We ran PBE on AlInYN3 (space group P2_1, monoclinic) and found that its ρ is 5.194 g/cm3, its average nearest-neighbor distance is 2.014 Å, its unit-cell edge length a is 6.091 Å, its b lattice parameter is 5.402 Å, its unit cell dimension c is 6.101 Å and its β (conventional cell) is 119.7 deg.

We ran RPBE on Mo3ZrN4 (space group P2/m, monoclinic) (remark: doubtful: it includes the strain energy of another functional's geometry) and found that its formation energy is -0.5 eV/atom.

We ran GW (G0W0 from PBE) on NbCu3Se2S2 (space group Cmm2, orthorhombic) and found that its computed bandgap energy is 2.4 eV.

When trigonal Se (space group P3_221, trigonal) is calculated with optB88-vdW, the lowest optical phonon frequency at Γ (imaginary shown as negative) is 115.4 cm-1.

We ran LAK on K2SnBr6 (space group P4/mnc) and found that its CBM effective mass is 0.49 m_0.

We ran HSE06 on LaNbO4 (space group P-4m2) and found that its computed bandgap energy is 2.8 eV. As measured, LaNbO4 (monoclinic fergusonite, C2/c) has a band gap of 4.35 eV (powder, UV-vis diffuse reflectance).

We ran r2SCAN on B2 RbF and found that its bulk modulus B_0 is 38 GPa. Measurements on RbF (NaCl structure, Fm-3m) find a bulk modulus of 27.72 GPa (298 K, from single-crystal elastic constants).

We ran TPSS on Ge3Si (space group P-6m2, hexagonal) (uniaxially strained by +1.5% along [0001]) and found that its computed bandgap energy is 0.2 eV.

We ran LDA on Co4Mn2GeSb (space group R-3m, rhombohedral) (-1% (0001) biaxial strain) and found that its V/N is 12 Å3/atom.

When AgRb5Se3 (space group P-62m, hexagonal) is calculated with PBE, the CBM effective mass is 0.26 m_0.

When Mg2LiNaF6 (space group Amm2, orthorhombic) (external pressure of 5 GPa) is calculated with r2SCAN, the V/N is 10 Å3/atom.

When GaBN2 (space group R3m, rhombohedral) (external pressure of 10 GPa) is calculated with PBEsol, the lowest optical phonon frequency at Γ (imaginary shown as negative) is 258.9 cm-1.

We ran PBEsol on cubic CdCsCl3 and found that its lowest optical phonon frequency at Γ (imaginary shown as negative) is 50.09 cm-1, its mean electronic dielectric constant ε_∞ is 3.570, its n_∞ (orientational average) is 1.889 and its optical birefringence (extraordinary minus ordinary) is 0.000. Measurements on CdCsCl3 (P63/mmc) find a refractive index of 1.737 (at 589 nm, in the basal plane, grain immersion in white light).

We ran rev-vdW-DF2 on MnPO3 (space group C2/m, monoclinic) and found that its largest on-site spin moment is 4.384 μB.

We ran PBEsol on Mg2HgZnS4 (space group Cm) and found that its CBM effective mass is 0.39 m_0.

We ran PET-OMat-S (machine-learned potential) on double perovskite WMgSr2O6 (space group I4/m, tetragonal) (+2% biaxial strain parallel to (001), zero out-of-plane strain) and found that its strain energy is 8.634 meV atom⁻¹ and its mean in-plane normal stress in the tension-positive convention is 5.064 GPa.

When a 2D sheet of Mo2SSe3 (in-plane ε_xx = ε_yy = +1.5%) is calculated with rSCAN, the computed bandgap energy is 1.3 eV.

We ran PBE+D3(BJ) on ReVMo2S8 (space group Pmm2, orthorhombic) (+3% (010) biaxial strain) and found that its electronic density of states near the Fermi level (within about 0.4 eV) is 0.393 states/eV per atom, its strain energy is 20.18 meV atom⁻¹ and its mean in-plane normal stress in the tension-positive convention is 6.461 GPa.

We ran AM05 on a 2D sheet of Zr3Cl4F2 and found that its E_vac − E_CBM is 2.9 eV.

We ran MACE-MPA-0+D3(BJ) (machine-learned potential) on ScLaTe3 (space group P3m1, trigonal) (remark: doubtful: it relaxed to a cell whose proportions differ from the given one's by over 8%; without LO-TO splitting) and found that its maximum zone-center phonon frequency (no LO-TO splitting) is 227 cm-1.

We ran r2SCAN+D3(BJ) on NbS2 (space group P63/mmc) (on the lattice of NbSe2) and found that its average nearest-neighbor distance is 2.510 Å and its mean bond length between the S site and its 3 nearest neighbours is 2.510 Å.

We ran PBEsol on NaCsH2 (space group R-3m, rhombohedral) and found that its formation energy is -0.1 eV/atom.

We ran PET-OMat-S (machine-learned potential) on SnSe2 (space group I-42d, tetragonal) and found that its VRH shear modulus G is 5.78 GPa, its isotropic Young's modulus in the Voigt–Reuss–Hill (VRH) scheme is 14.09 GPa, its C11 is 16.06 GPa, its C12 is -0.98 GPa, its C13 is 10.63 GPa and its C33 is 21.05 GPa.

When alpha-cristobalite SiO2 (space group P4_12_12, tetragonal) (+1.5% (001) biaxial strain) is calculated with PET-OMAD-S (machine-learned potential), the V/N is 15 Å3/atom. Measurements on unstrained SiO2 (P41212) find a volume of 14.40 Å³/atom (338 K, diffraction).